{"formula": "wurtzite indium phosphide", "xc": "r²SCAN+rVV10", "bulk modulus B [GPa]": 70, "expt.": "InP (F-43m): bulk modulus 71 GPa (from measured elastic constants)"}
{"formula": "PtNi4Co3", "sg": "Amm2", "xc": "DFT-r2SCAN", "bulk modulus B [GPa]": 224}
{"formula": "Sr3CaRu2H12", "sg": "P-4m2", "xc": "DFT-r2SCAN", "bulk modulus B [GPa]": 54}
{"formula": "BeTe", "sg": "F-43m", "xc": "DFT-r2SCAN", "bulk modulus B [GPa]": 59, "expt.": "bulk modulus 66.8 GPa"}
{"formula": "Ir2Mg2SrBa3O12", "sg": "Pn-3m", "xc": "DFT-r2SCAN", "bulk modulus B [GPa]": 136}
{"formula": "MnSb3", "sg": "Im-3", "xc": "DFT-r2SCAN", "bulk modulus B [GPa]": 41}
{"formula": "Zr2CuAgN2S2", "sg": "Pm", "xc": "DFT-r2SCAN", "bulk modulus B [GPa]": 109}
{"formula": "AlCuMn2", "sg": "C2/m", "xc": "DFT-r2SCAN", "bulk modulus B [GPa]": 105}
{"formula": "Ti3VRu4Os4Ge4", "sg": "P-43m", "xc": "DFT-PBEsol", "bulk modulus B [GPa]": 268}
{"formula": "CaV2O6", "sg": "Cmce", "xc": "r²SCAN+rVV10", "bulk modulus B [GPa]": 32, "expt.": "CaV2O6 (C2/m): bulk modulus 49.1 GPa (powder, high-pressure synchrotron X-ray diffraction)"}
{"formula": "ruthenium trioxide (RuO3)", "sg": "R-3c", "xc": "DFT-r2SCAN", "bulk modulus B [GPa]": 88}
{"formula": "GaCo4Mn4Ti7", "sg": "P-43m", "xc": "DFT-r2SCAN", "bulk modulus B [GPa]": 199}
{"formula": "antifluorite potassium oxide", "sg": "Fm-3m", "xc": "DFT-r2SCAN", "bulk modulus B [GPa]": 33}
{"formula": "BaNi2Fe8O19Te2", "sg": "R3", "xc": "r²SCAN+U+rVV10", "bulk modulus B [GPa]": 75}
{"formula": "Al4CoFe3", "sg": "P1", "xc": "DFT-r2SCAN", "bulk modulus B [GPa]": 134}
{"formula": "K4MgTi3S8", "sg": "R-3m", "xc": "DFT-r2SCAN", "bulk modulus B [GPa]": 57}
{"formula": "Ti2GeTc3O12", "sg": "I41md", "xc": "r²SCAN+U", "bulk modulus B [GPa]": 243}
{"formula": "AgInS2", "sg": "R-3m", "xc": "DFT-r2SCAN", "bulk modulus B [GPa]": 77, "expt.": "AgInS2 (chalcopyrite, I-42d): bulk modulus 54.1 GPa"}
{"formula": "Mn6ZnO7", "sg": "R3", "xc": "r²SCAN+U", "bulk modulus B [GPa]": 123}
{"formula": "Al2CuMn2Mo2B2", "sg": "Cmmm", "xc": "DFT-r2SCAN", "bulk modulus B [GPa]": 164}
{"formula": "α-ferric oxide", "sg": "R-3c", "xc": "r²SCAN+U", "bulk modulus B [GPa]": 215, "expt.": "bulk modulus 228 GPa (haematite, 298 K, K' fixed at 4.0)"}
{"formula": "Cr3NaK2H12", "sg": "C2/c", "xc": "DFT-r2SCAN", "bulk modulus B [GPa]": 30}
{"formula": "In2CaTe4", "sg": "P4/nbm", "xc": "r²SCAN+rVV10", "bulk modulus B [GPa]": 29}
{"formula": "suolunite (Ca2Si2O5(OH)2·H2O)", "xc": "DFT-r2SCAN", "bulk modulus B [GPa]": 65}
{"formula": "barium oxide (BaO)", "sg": "R-3", "xc": "DFT-r2SCAN", "bulk modulus B [GPa]": 23, "expt.": "BaO (rock salt, Fm-3m): bulk modulus 72 GPa (280 K, adiabatic, Hill average of single-crystal constants, ultrasonic pulse)"}
{"formula": "Al3IrWSi", "sg": "Amm2", "xc": "DFT-r2SCAN", "bulk modulus B [GPa]": 196}
{"formula": "Mg14AlCr3O48C14", "sg": "R3", "xc": "DFT-r2SCAN", "bulk modulus B [GPa]": 117}
{"formula": "AlCo4Hf3", "sg": "P4/mmm", "xc": "DFT-r2SCAN", "bulk modulus B [GPa]": 160}
{"formula": "calcite-type iron borate", "xc": "r²SCAN+U+rVV10", "bulk modulus B [GPa]": 201, "expt.": "bulk modulus 200.1 GPa (rhombohedral calcite-type, low-pressure high-spin, single crystal, 298 K, single-crystal XRD)"}
{"formula": "Fe8Cu3GeO16", "sg": "P-4m2", "xc": "r²SCAN+U", "bulk modulus B [GPa]": 162}
{"formula": "Gd3Sc5O12", "sg": "Ia-3d", "xc": "DFT-r2SCAN", "bulk modulus B [GPa]": 145}
{"formula": "Al5N6", "sg": "Imm2", "xc": "DFT-r2SCAN", "bulk modulus B [GPa]": 98}